Calculated properties

[r2SCAN] La5Co12Al54 in P6/mmm, hexagonal: calculated density = 3.87 g/cc, decomposition energy (negative if stable) = 6 meV atom⁻¹, atomisation energy per atom = 4.20 eV/atom, DOS(EF) = 0.12 per eV per atom
[r2SCAN] Ga4As2O9 in P2/m, monoclinic: G-modulus = 59 GPa, tensile modulus = 152 GPa
[r2SCAN] plumbic oxide (PbO2) in Fm-3m, cubic: calculated density = 10.56 g/cc, decomposition energy (negative if stable) = 120 meV atom⁻¹, atomisation energy per atom = 3.68 eV/atom, DOS(EF) = 0.13 per eV per atom; vs observed: PbO2 (P42/mnm): cohesive energy 3.34 eV per atom (heats of formation); PbO2 (phase not stated): density 9375 kg/m³ (tetragonal)
[r2SCAN+U] PbV2O7 in P-31c, trigonal: net magnetization = 0.00 Bohr magnetons per atom
[HSE06] Li2CaMg2ON2 in R-3m, rhombohedral: calculated Eg = 3.33 eV
[r2SCAN] Ti5Ta2Si2N10 in P-3m1, trigonal, (0001) surface plane: E_vac − EF = 5.32 eV
[PBEsol] NaSc7N7 in P4/mmm, tetragonal: formation energy = -1.84 eV/atom
[r2SCAN] alpha-zinc diphosphide: electronic dielectric permittivity εel (r2SCAN meta-GGA) = 9.04
[r2SCAN] Ruddlesden–Popper KLaTiO4: G-modulus = 49 GPa, tensile modulus = 127 GPa
[r2SCAN] Cu11Hg4Ge5Te20 in I-42m, tetragonal: G-modulus = 22 GPa, tensile modulus = 58 GPa
[r2SCAN] Cu2CdGeSeS3 in Cm, monoclinic: B0 = 74 GPa
[r2SCAN] Sc3Hf4Co6 in P4/m, tetragonal: net magnetization = 0.34 Bohr magnetons per atom
[r2SCAN] Li7Ba6Cu3MgGe4Si2S24 in P2, monoclinic: net magnetization = 0.00 Bohr magnetons per atom
[r2SCAN] RaCu2ThS4 in Cm, monoclinic: net magnetization = 0.00 Bohr magnetons per atom
[r2SCAN] MnFe3Pd5 in C2, monoclinic (remark: the magnetic order is undecided): net magnetization = 0.66 Bohr magnetons per atom
[r2SCAN] NiPt in Fd-3m, cubic: maximum atomic magnetic moment μ_max = 0.91 μB, net magnetization = 0.47 T, absolute spin polarisation at the Fermi level = 58 %, lowest energy among non-FM spin configurations, referenced to FM = 63 meV per magnetic atom; vs observed: Ni0.5Pt0.5 (alloy, Fm-3m): ordered moment 0.28 μB (for Ni, magnetic diffuse neutron scattering); NiPt (disordered, Fm-3m): saturation moment per atom 0.25 μB (disordered, vibrating sample magnetometer)